compound; space group; system; theory; remark; result; observed
PbSnSTe; R3m; neutral Te vacancy, 28-atom cell; r²SCAN0; -; "net spin magnetic moment per cell 0.000 Bohr magnetons; largest atomic spin magnetic moment 0.000 Bohr magnetons"; -
rhombohedral CdZnSeTe; R3m; -; GLLB-SC; -; calculated electronic band gap 1.39 eV; -
beta-Si3N4; P63/m; (0001) surface, 7.3 Å film; PBEsol; doubtful: it includes the strain energy of another functional's geometry; γ_surf 2.88 J/m^2; Si3N4 (phase not stated): mean surface energy = 1.8 J/m² (clean powder)
(001) monoclinic RuCoGeSi surface; P2_1; 4.7 Å thick film; LDA; -; net magnetization 0.22 μB per atom; -
trigonal SnSi3C2Ge2; P3m1; Sb_Sn center, site fraction 1/4; PET-MAD-S 1.6 (machine-learned potential); -; ΔE_sub 1.15 eV; -
GaAlSb2; P-4m2; -; SevenNet-0 (machine-learned potential); -; volume 30.2 Å3/atom; -
(0001) trigonal CoNi2 surface; P-3m1; 12.0 Å thick film; MEAM (force field); -; γ_surf 1.58 J/m^2; -
wurtzite InP; -; -; HSE06@PBE; -; calculated min. direct gap 1.159 eV; InP (P63mc): band gap = 1.42 eV (nanostructure, 300 K, photoluminescence)
InGa2Al2As5; Cm; neutral As vacancy (next to 1 Ga and 3 In), 30-atom cell; PBEsol; -; "mean radial shift ⟨Δr⟩ of the defect's first neighbours (negative if inward) -0.325 Å; largest displacement of a host atom 0.515 Å"; -
YInGa3Al3N8; Pm; -; PBE; -; me* 0.23 m0; -
Li2AuAgCd4; R3m; neutral Cd vacancy (next to 1 Ag, 1 Au and 6 Li), 32-atom cell; PBE; -; mean density of states in a window of roughly ±0.4 eV centred on EF 0.304 states/eV per atom; -
tetragonal WMoO6; P4cc; N_O center (next to 1 W), site fraction 1/24; rSCAN; doubtful: it includes the strain energy of another functional's geometry; ΔE_sub 4.99 eV; -
orthorhombic tridymite (SiO2); C222_1; (110) surface plane, 13.2 Å thick film; r²SCAN; -; ionization potential 6.59 eV; SiO2 (amorphous): ionisation energy = 9.4 eV
TiPtSi2; Pm; -; PBE; -; mean density of states in a window of roughly ±0.4 eV centred on EF 0.588 states/eV per atom; -
(11-20) trigonal Mg3HgSTe3 surface; P3m1; 4.5 Å thick film; PET-MAD-S 1.6 (machine-learned potential); -; γ_surf 0.25 J/m^2; -
CoFe; P21/m; (010) surface, 4.0 Å film; PBEsol; -; "mean density of states in a window of roughly ±0.2 eV centred on EF 0.954 states/eV per atom; spin polarisation of the electronic states near the Fermi level -68.03 %; largest atomic spin magnetic moment 2.833 Bohr magnetons"; -
rhombohedral Cd5S3Se2; R3m; V_Se^× center (site 1 of 2), calculated in a cell of 30 atoms; HSE06@PBE; -; "calculated largest Eg near the Fermi energy 1.776 eV; calculated energy separation between the highest filled and lowest empty states 1.776 eV"; -
tetragonal ZrO2; -; H_O center, site fraction 1/16; r²SCAN; -; "net spin magnetic moment per cell 1 Bohr magnetons; largest atomic spin magnetic moment 0.221 Bohr magnetons"; -
rhombohedral InGaZnO4; R3m; -; LDA; -; "lattice parameter a 3.286 Å; c lattice constant 25.54 Å; crystal density 6.549 g cm⁻³; mean distance to the closest neighbouring atom 1.965 Å; separation of the closest pair of atoms 1.897 Å"; InGaZnO4 (R-3m): density = 6.1 g/cm³ (single crystal, epitaxial film, X-ray reflectivity)
(010) monoclinic Ge2STe surface; Cm; 4.0 Å thick film; WC; -; ionization potential 4.93 eV; -
Sc2AlB5N8; Cm; -; PET-OMat-S (machine-learned potential); doubtful: the cell and its end members may not have kept one structure; enthalpy of mixing ΔH_mix from the Cm end members Al3B5N8 and Sc3B5N8 46.40 meV per atom; -
orthorhombic LaNi2Si2; Fmmm; -; PBEsol; -; "lattice parameter a 5.753 Å; b 5.786 Å; c lattice constant 9.541 Å; crystal density 6.535 g cm⁻³; mean distance to the closest neighbouring atom 2.487 Å; mean Si–neighbor distance (5 nearest neighbors) 2.368 Å"; -
rhombohedral SnSi3Ge4; R3m; V_Ge^× center (site 1 of 4), calculated in a cell of 32 atoms; GFN1-xTB (tight binding); -; mean density of states in a window of roughly ±0.4 eV centred on EF 0.272 states/eV per atom; -
LiTa2S4; P-3m1; -; r²SCAN; -; mean density of states in a window of roughly ±0.2 eV centred on EF 0.359 states/eV per atom; -